With HSE06, we obtain for Na2Po (Fm-3m) a computed minimum direct band gap of 1.99 eV, a computed E$_{g}$ (with SOC) of 1.24 eV and a computed SOC-corrected minimum direct gap of 1.24 eV. With r2SCAN+rVV10, we obtain for Ag1 Cl5 Li1 Y1 (C2/c, #15) a computed minimum direct band gap of 3.91 eV. With HSE06, we obtain for Rb2MnCl5 (I4mm) a computed minimum direct band gap of 2.21 eV. With HSE06, we obtain for Mg1 O4 V2 (P1, #1) a computed minimum direct band gap of 2.56 eV. With r2SCAN, we obtain for F7 Hf1 Pu1 (P2$_{1}$, #4) a computed minimum direct band gap of 1.03 eV and a computed E$_{g}$ (with SOC) of 0.88 eV. With HSE06, we obtain for Br4 K2 Na1 Rb1 (Cmcm, #63) a computed minimum direct band gap of 5.23 eV, a computed E$_{g}$ (with SOC) of 5.10 eV and a computed SOC-corrected minimum direct gap of 5.10 eV. Calculations on Co1 Cr3 O24 P6 (P1, #1) with HSE06 yield a computed minimum direct band gap of 0.33 eV. With r2SCAN+rVV10, we obtain for C$_{2}$H$_{6}$N$_{2}$S (P$\bar{1}$, #2) a computed minimum direct band gap of 4.11 eV. With HSE06, we obtain for Br2 Se2 Zr1 (P$\bar{1}$, #2) a computed minimum direct band gap of 2.08 eV and a computed E$_{g}$ (with SOC) of 2.00 eV. With HSE06, we obtain for As1 Ir1 Ni1 O6 (P$\bar{3}$1c, #163) a computed minimum direct band gap of 0.57 eV. With HSE06, we obtain for CuMg2InSe4 (Cm) a computed minimum direct band gap of 1.03 eV, a computed E$_{g}$ (with SOC) of 1.01 eV and a computed SOC-corrected minimum direct gap of 1.01 eV. With HSE06, we obtain for Ba3 Se7 Zr2 (I4/mmm, #139) a computed minimum direct band gap of 1.10 eV and a computed E$_{g}$ (with SOC) of 0.72 eV. Calculations on Ba1 S1 Se1 (Cccm, #66) with HSE06 yield a computed minimum direct band gap of 1.89 eV and a computed E$_{g}$ (with SOC) of 1.56 eV. Calculations on Ba2GdMoO6 (C2/m) with HSE06 yield a computed minimum direct band gap of 1.26 eV. Calculations on Cd1 Cl8 Li3 Tl3 (R$\bar{3}$m, #166) with r2SCAN+rVV10 yield a computed minimum direct band gap of 3.02 eV and a computed E$_{g}$ (with SOC) of 2.27 eV. Calculations on Ce1 Ga1 Se2 (P2$_{1}$/m, #11) with HSE06 yield a computed minimum direct band gap of 2.28 eV. With HSE06, we obtain for O4 Rh1 V1 (Cmcm, #63) a computed minimum direct band gap of 2.36 eV and a computed E$_{g}$ (with SOC) of 2.13 eV. With HSE06, we obtain for K3Y3TeS8 (R-3m) a computed minimum direct band gap of 2.64 eV, a computed E$_{g}$ (with SOC) of 2.41 eV and a computed SOC-corrected minimum direct gap of 2.56 eV. With HSE06, we obtain for O8 Si1 Sn6 (F$\bar{4}$3m, #216) a computed minimum direct band gap of 2.57 eV, a computed E$_{g}$ (with SOC) of 2.20 eV and a computed SOC-corrected minimum direct gap of 2.54 eV. Calculations on Cs3 Se6 Tb2 Y1 (C2/m, #12) with HSE06 (remark: 4f levels left out) yield a computed minimum direct band gap of 3.04 eV. With HSE06, we obtain for C$_{5}$H$_{12}$AlN (P2$_{1}$/c, #14) a computed minimum direct band gap of 6.42 eV and a computed E$_{g}$ (with SOC) of 6.32 eV. Calculations on C$_{21}$H$_{15}$BrN$_{2}$S (P$\bar{1}$, #2) with HSE06 yield a computed minimum direct band gap of 2.91 eV and a computed E$_{g}$ (with SOC) of 2.85 eV. Experimentally, SnSe (Pnma) has a smallest direct gap of 1.3 eV (bulk) and a band gap of 0.99 eV (orthorhombic (GeS-type, Pnma), single crystal, 20 K, x-polarised optical absorption). With HSE06, we obtain for alpha-SnSe (Pnma) a computed minimum direct band gap of 1.30 eV, a computed E$_{g}$ (with SOC) of 1.01 eV and a computed SOC-corrected minimum direct gap of 1.27 eV. With HSE06, we obtain for Li1 Mo1 O4 Pa1 (C2/m, #12) a computed minimum direct band gap of 1.81 eV.